Simulation summary

Crystal, Space group, System, Method, Remark, Result, measured
CdInGeAsSeCl2, "P-3m1, no. 164", -, HSE06, -, calculated least direct gap 1.80 eV, -
Ra6IrPt2, C2/m, -, r²SCAN, -, logarithmic mean energy of the phonons that couple in r2SCAN 4.9 meV; product of λ and the phonons' mean square energy 6 meV², -
CaAl4Ti5N10, P3m1, spin-orbit: if heavy, anisotropic Eliashberg theory in r²SCAN, -, "superconducting temperature by anisotropic Eliashberg theory in r2SCAN, with any correction for spin-orbit coupling 18.7 K", -
CsLiBe2I3BrCl2, P1, -, r²SCAN+rVV10, -, formation energy -1.4 eV/atom, -
calcium tellurate (CaTeO4), "Pbcn, no. 60", -, "a photodiode's simulation (drift-diffusion, with HSE06's gap and AMSET on r²SCAN's bands)", -, photodiode bandwidth 3.15 GHz; bandwidth-efficiency product 3.15 GHz; saturation current density 217.6 A/cm²; quantum efficiency at 193 nm 100 %, -
columbite-type magnesium metavanadate, -, -, r²SCAN+U, -, bulk modulus 150 GPa, -
RuO(OH), "Pmn21, no. 31", -, r²SCAN, -, largest atomic moment 0.63 μB; magnetisation 0.35 T; size of the spin polarisation at Fermi level 100 %; lead of parallel spins over the best other order 23 meV per magnetic atom, -
ZnMnSe2, "P-4m2, no. 115", -, HSE06, -, volume 24 Å³/atom, -
Fe2Co3Al, "Cmmm, no. 65", -, r²SCAN, -, shear modulus 122 GPa; Young's modulus 306 GPa, -
Mn6WO12, "R-3, no. 148", -, r²SCAN, -, density 5.99 g/cm³; energy above competing phases 67 meV/atom; cohesive energy 5.31 eV/atom, -
SrTa4O8, "R3m, no. 160", -, r²SCAN, -, density 8.20 g/cm³; energy above competing phases 337 meV/atom; cohesive energy 6.95 eV/atom; states at Fermi level 0.17 per eV per atom, -
Sr2AgCd2V3O12, "I41/acd, no. 142", -, r²SCAN, -, density 5.14 g/cm³; energy above competing phases -7 meV/atom; cohesive energy 5.25 eV/atom, -
Mn2VO6, P42/mnm, -, r²SCAN+U, -, shear modulus 128 GPa; Young's modulus 325 GPa, -
La2ThO4Te (001), "P4/mmm, no. 123", -, r²SCAN+rVV10, may be polar, surface energy 1.9 J/m2, -
NiTiSi2O7, "P1, no. 1", -, r²SCAN+U, the magnetic order is undecided, largest atomic moment 1.72 μB; magnetisation 0.00 T; lead of parallel spins over the best other order 0.0 meV per magnetic atom, -
PdV2Se6 (40-3), "C2/m, no. 12", -, r²SCAN+rVV10, -, work function 5.4 eV, -
BaTiWO6, "Pmc21, no. 26", -, r²SCAN+rVV10, -, density 6.57 g/cm³; energy above competing phases 48 meV/atom; cohesive energy 6.62 eV/atom, -
BeB2N2, "R-3m, no. 166", -, r²SCAN, -, formation energy -0.5 eV/atom, -
LiBO2, Pmc21, "temperature: 300, grain: 20", "Boltzmann equation in PET-MAD, on a structure that the potential relaxed and DFT didn't", -, mean lattice thermal conductivity in grains of 20 nm at 300 K by the Boltzmann equation in a learned potential 19.00 W/(m K), -
GdFeO3, P63cm, -, r²SCAN+U, -, bulk modulus 163 GPa, "GdFeO3 (GdFeO3-type perovskite, Pnma): bulk modulus 182 GPa (isothermal, from high-pressure compression)"
AlSi2C2N, "P3m1, no. 156", -, r²SCAN+rVV10, -, magnetic moment 0.0 μB/atom, -
ordered Cd0.5Zn0.5Sb2, "P41, no. 76", -, r²SCAN+rVV10, -, calculated band gap 0.9 eV, -
scandium aluminate perovskite, -, -, r²SCAN, -, volume 9 Å³/atom, "volume 9.30 Å³/atom (283 K, diffraction)"
ε1-copper germanide, -, -, "r²SCAN, from the Fermi surface", -, mean plasma frequency 6.90 eV, -
CsGe2I5, "C2/m, no. 12", -, HSE06, -, calculated band gap 1.6 eV, -
CsGaP2, "P21/c, no. 14", -, phonons at Γ and the response to a field (r²SCAN), -, "static permittivity, as AMSET was given it 9.4; polar phonon's effective energy 18 meV", -
HgIn2SiAs4, "I-42m, no. 121", "temperature: 300, grain: 50", "Boltzmann equation in PET-MAD, on a structure that the potential relaxed and DFT didn't", -, share of the lattice thermal conductivity that is tunnelling between modes at 300 K by the Boltzmann equation in a learned potential 1.19 %; share of the heat-carrying phonons' scattering that is by four-phonon collisions at 300 K by the Boltzmann equation in a learned potential 14.0 %; free path beyond which half of the heat is carried at 300 K by the Boltzmann equation in a learned potential 142.4 nm; lattice thermal conductivity along a at 300 K by the Boltzmann equation in a learned potential 6.08 W/(m K); lattice thermal conductivity along b at 300 K by the Boltzmann equation in a learned potential 6.08 W/(m K); lattice thermal conductivity along c at 300 K by the Boltzmann equation in a learned potential 5.30 W/(m K), -
MnV5O12, "C2, no. 5", -, r²SCANh, -, volume 10 Å³/atom, -
SiS2F12, Pnnm, -, HSE06+D3, -, formation energy -2.2 eV/atom, -
Fe3Rh, "I4/mmm, no. 139", -, revTPSS, -, formation energy 0.1 eV/atom, -
V4Be2C5, R-3m, -, r²SCAN, -, bulk modulus 268 GPa, -
Ba2NbO4, "I4/mmm, no. 139", -, r²SCAN, -, width of the clear window above the lowest plasmon 2.45 eV; width of the hyperbolic range of photon energy 0.36 eV; chroma C* 13; lightness L* 31; redness a* 0.00; yellowness b* -13, -